Formula & Space group & System & Method & Remark & Result & measured \\
\hline
(11$\bar{2}$0)-oriented Al$_{2}$VTi$_{3}$N$_{2}$ surface & P3m1 & 5.9 Å film & r2SCAN+D3(BJ) & - & DOS near E$_{F}$ (about ±0.2 eV) 0.637 states/eV per atom & - \\
AlCu$_{2}$Ti & Fm$\bar{3}$m & - & DFT-LDA & - & DOS near E$_{F}$ (about ±0.4 eV) 0.453 states/eV per atom & - \\
(110)-oriented NiSrSi surface & P2$_{1}$3 & 8.8 Å film & DFT-LDA & - & DOS near E$_{F}$ (about ±0.2 eV) 0.475 states/eV per atom & - \\
HgLi$_{2}$SiSe$_{4}$ & I$\bar{4}$2m & - & SevenNet-0 (machine-learned potential) & without LO-TO splitting & highest phonon wavenumber at q = 0 (without LO–TO splitting) 398 cm⁻¹ & - \\
VCrRu10 & P1 & - & r²SCAN & - & mass density 11.53 g/cc; average distance from each atom to its closest neighbor 2.610 Å; lattice parameter a 5.029 Å; lattice parameter b 5.397 Å; c-axis length 6.865 Å; average bond length from Cr to its 12 closest atoms 2.650 Å & - \\
In$_{2}$YRbI$_{6}$ & R3 & Y$_{i}^{0}$, 30-atom cell & DFT-LDA & - & net spin magnetization integrated over the cell 0.990 μ_B; highest spin magnetic moment among all atomic sites 0.293 μ_B & - \\
(100)-oriented HgSe surface & Pmmn & 8.7 Å film & HISS+SOC & - & valence band maximum below the vacuum level 6.17 eV & HgSe (F-43m): ionisation energy 5.8 eV (photoelectric threshold) \\
PdZrAs & P31m & As$_{i}^{0}$, 27-atom cell, from the pure elements & r²SCAN & - & defect formation enthalpy ΔH$_{f}$ 2.95 eV & - \\
GaCsBr$_{4}$ & Pnma & V$_{Ga}^{0}$, 24-atom cell & optB88-vdW & - & net spin magnetization integrated over the cell 1.002 μ_B; highest spin magnetic moment among all atomic sites 0.352 μ_B & - \\
BSiPN$_{4}$ & R3 & V$_{P}^{0}$, 49-atom cell & TPSSh & - & computed widest gap in the density of states around E$_{F}$ 2.329 eV; computed energy gap between occupied and unoccupied states 2.329 eV; net spin magnetization integrated over the cell 1 μ_B; highest spin magnetic moment among all atomic sites 0.286 μ_B & - \\
Al$_{8}$Fe$_{4}$Eu & I4/mmm & - & HSE & - & DOS near E$_{F}$ (about ±0.4 eV) 0.287 states/eV per atom; DOS spin polarization near E$_{F}$ -17.61 %; highest spin magnetic moment among all atomic sites 6.805 μ_B & - \\
HfPtNiZn & F-43m & - & TM & - & DOS near E$_{F}$ (about ±0.4 eV) 0.596 states/eV per atom & - \\
LiC$_{2}$HO$_{2}$ & P$\bar{1}$ & - & PET-OMAD-S (machine-learned potential) & - & mean atomic volume 9.9 Å^3/atom & volume 9.79 Å³/atom (120 K, diffraction) \\
(100)-oriented CrTiN surface & P4/nmm & 5.9 Å film & MS1 & doubtful & computed electronic band gap 0.00 eV & - \\
InGe$_{6}$Te$_{8}$ & R$\bar{3}$ & 2D sheet, 1 layer & rMS-RPBEl & - & WF 4.92 eV & - \\
V2CdBr6 & C2/m & - & rVV10 & not the ground state & enthalpy of formation -1.10 eV atom⁻¹ & - \\
LaAu4 & I4/mmm & - & PET-OMat-S (machine-learned potential) & - & bulk modulus B$_{0}$ 95 GPa & - \\
α-Ta$_{2}$C & - & Ru$_{Ta}$, 1 in 18 & GGA-PBEsol & - & energy of substitution 1.61 eV & - \\
(110)-oriented Zn$_{2}$HfMg surface & Fm$\bar{3}$m & 9.1 Å film & SOGGA & doubtful: it includes the strain energy of another functional's geometry & surface energy σ 1.55 J/m^2 & - \\
Mg$_{2}$OS & Pmmn & Mg$_{i}^{0}$, 32-atom cell & GGA-PBEsol & doubtful: the moment doesn't fit the electron count, so bands are partly filled on this k-mesh & computed widest gap in the density of states around E$_{F}$ 2.561 eV; computed energy gap between occupied and unoccupied states 0.000 eV & - \\
Cd$_{3}$Ag$_{3}$Mg$_{2}$ & P$\bar{6}$m2 & Au$_{Cd}$, 1 in 9 & r2SCAN+D3(BJ) & doubtful & DOS near E$_{F}$ (about ±0.4 eV) 0.268 states/eV per atom & - \\
δ-Al$_{3}$Pd$_{2}$ & - & W$_{Al}$ (6-fold site), 3.7% W & r2SCAN-L & - & DOS near E$_{F}$ (about ±0.4 eV) 0.314 states/eV per atom & - \\
PdMoHf$_{2}$ & Fm$\bar{3}$m & - & DFT-LDA & - & computed electronic band gap 0.00 eV & - \\
(001)-oriented NiGe surface & P4/nmm & 9.6 Å film & HSE & doubtful & DOS near E$_{F}$ (about ±0.2 eV) 0.448 states/eV per atom & - \\
(100)-oriented In$_{3}$Zn$_{2}$ surface & P4/mbm & 3.6 Å film & DFT-LDA & - & WF 3.83 eV & - \\
La2Nb2O5S2 & I4/mmm & neutral B interstitial, 33-atom cell, from the pure elements & r2SCAN+SOC & doubtful: it includes the strain energy of another functional's geometry & defect formation enthalpy ΔH$_{f}$ 1.15 eV & - \\
Al$_{2}$Ga$_{2}$Yb & I4/mmm & - & rVV10 & doubtful: it includes the strain energy of another functional's geometry & enthalpy of formation -0.34 eV atom⁻¹ & - \\
SnInTe & R$\bar{3}$m & 2D sheet, 2 layers & rev-vdW-DF2 & - & electron affinity 4.92 eV & - \\
Au$_{2}$Y$_{2}$Sr$_{2}$Se$_{3}$S$_{3}$ & Pm & - & HSE & - & enthalpy of formation -1.66 eV atom⁻¹ & - \\
C49 TiSi2 & Cmcm & (110) surface, 6.8 Å film & r²SCAN & - & WF 3.33 eV & TiSi2 (Fddd): work function 4.53 eV (photoemission in ultrahigh vacuum) \\
Ga$_{3}$Pt$_{5}$ & Pbam & - & HSE & - & enthalpy of formation -0.75 eV atom⁻¹ & - \\
(111)-oriented WNb surface & Fd$\bar{3}$m & 18.5 Å film & r²SCAN & - & WF 3.61 eV & - \\